Calculated properties

Calculations on a two-dimensional structure of Al2GaInSe3Te with DFT (LDA) (remark: doubtful) yield an E_vac − E_CBM of 4.15 eV.
With revTPSS, we obtain for Sb2Y (space group P6/mmm) a calculated band gap Eg of 0.00 eV.
With DFT (PBEsol), we obtain for FeSi-type osmium monosilicide a me* of 2.05 m_0.
With PW91, we obtain for MgSnS2 (space group P4mm) a me* of 0.36 m_0.
With MACE-MPA-0 (machine-learned potential), we obtain for 1T-palladium ditelluride (+2% strain applied along the [1-100] axis) (remark: without LO-TO splitting) a highest Γ-point phonon frequency of 152 cm^-1.
With DFT (PBE), we obtain for Mo3Se4Te2 (space group P-3m1) (remark: doubtful) a DOS within ~0.2 eV of EF of 0.309 states/eV per atom.
With DFT (PBEsol), we obtain for CoRuSi4 (space group R-3m) (pressure: 20 GPa) a DOS within ~0.2 eV of EF of 0.323 states/eV per atom.
Experimentally, SiO2 (P42/mnm) at ambient pressure has an optical gap of 8.75 eV (single crystal, 290 K, optical absorption threshold). With HSE06@PBE, we obtain for silica (SiO2) (space group P6322) (pressure: 2 GPa) a calculated Eg (direct) of 7.415 eV.
With PET-OMat-S (machine-learned potential), we obtain for B2 FeTi ((001) biaxial strain, ε∥ = +3.6%, ε⊥ = 0) an E_strained − E_unstrained of 42.95 meV per atom and an average in-plane stress (tensile positive) of 13.81 GPa.
With DFT (PBEsol), we obtain for Al4As3P (space group Pmm2) ((001) biaxial strain, ε∥ = +3%, ε⊥ = 0) a lowest zone-center optical phonon frequency (negative if imaginary) of 89.64 cm^-1.
Calculations on S2SnZn (space group P4mm) with DFT (LDA) yield a ΔEf of -0.36 eV per atom.
Calculations on AsGa4Sb3 (space group P-43m) with DFT (PBEsol) yield a ΔEf of -0.15 eV per atom.
With PET-OMAD-S (machine-learned potential), we obtain for C7Si (space group P3m1) an atomic volume of 6.7 Å^3/atom.
With GLLB-SC, we obtain for AsAuK2 (space group Cmcm) (remark: doubtful) a hole effective mass (harmonic mean over directions) of 2.089 m_0.
Experiment gives WS2 (P63/mmc) a band gap of 1.38 eV. Calculations on 2H-tungsten disulfide (space group P63/mmc) with HSE06@PBE yield a calculated band gap Eg of 1.51 eV.
With DFT (PBEsol), we obtain for SrScB4C4 (space group P4/m) a ΔEf of -0.31 eV per atom.
Experimentally, InN (hexagonal, P63mc) has a density of 6.88 g/cm³ (298 K). Calculations on rock-salt InN (space group Fm-3m) with DFT (PBE) yield an a of 4.700 angstrom, a D_calc of 8.243 g cm⁻³ and an average nearest-neighbour interatomic distance of 2.350 angstrom.
With DFT (PBEsol), we obtain for TaP4 (space group P4/mmm) a largest normal-mode wavenumber at the simulation cell's Brillouin-zone center of 454.9 cm^-1.
Calculations on CGe3 (space group P3m1) with RPBE (remark: doubtful) yield a mean carrier speed at the Fermi energy of 4.612 10⁵ m/s.
With PET-OMat-S (machine-learned potential), we obtain for HfS4V (space group P-4m2) a lowest zone-center optical phonon frequency (negative if imaginary) of -93.86 cm^-1.
With HSE03, we obtain for ZnTlGaO4 (space group R3m) (-1% uniaxial strain along [11-20]) a calculated Eg (direct) of 1.545 eV.
Experimentally, unstrained MgO (magnesia, Fm-3m) has a density of 3.58 g/cm³. With DFT (PBE), we obtain for MgO (space group Fm-3m) (-1.2% biaxial strain in the (001) plane) a D_calc of 3.551 g cm⁻³, an average nearest-neighbour interatomic distance of 2.098 angstrom, a shortest center-to-vertex distance in the O coordination polyhedron of 2.098 angstrom, a maximum first-shell bond length around oxygen of 2.141 angstrom and an out-of-plane strain normal to (001) of 0.823 %.
With AM05, we obtain for Br4Cl2Cs2Sn (space group I4/mmm) a bulk modulus B0 of 8 GPa.
Calculations on Ga2InN3 (space group P3m1) with HSE03 yield a calculated band gap Eg of 1.29 eV.
With PET-OMAD-S (machine-learned potential), we obtain for CN3Nb3V (space group Pmm2) a ΔEf of -1.03 eV per atom.
With PBE+D3(BJ), we obtain for HfZrCl6 (space group P312) (at 3 GPa) a ΔV/V0 of -8.968 %.
Calculations on spinel CdSe4Y2 ([110], [001] shear strain component = +1.5%) with HSE06@PBE yield a calculated band gap Eg of 1.46 eV.
Experimentally, ZnS (8-layer polytype, P63mc) has a volume of 19.71 Å³/atom (diffraction). With DFT (PBEsol), we obtain for rock-salt zinc sulfide (space group Fm-3m) an atomic volume of 15.8 Å^3/atom.
With MS2, we obtain for Hf2O8TiZr (space group Cmm2) (-2% strain applied along the [100] axis) a hole effective mass (harmonic mean over directions) of 1.960 m_0.
With DFT (PBEsol), we obtain for Al4As2PSb (space group Pmm2) (under biaxial strain of +2% in the (001) plane) (remark: without LO-TO splitting) a highest Γ-point phonon frequency of 406 cm^-1.
Calculations on Al2SnWO8 (space group Cm) (+3.38% shear strain between [100] and [010]) with HSE06@PBE yield a calculated band gap Eg of 3.82 eV.
Calculations on CaSO4 (space group F-43m) with hybrid DFT (HSE06) yield a calculated Eg (direct) of 6.568 eV.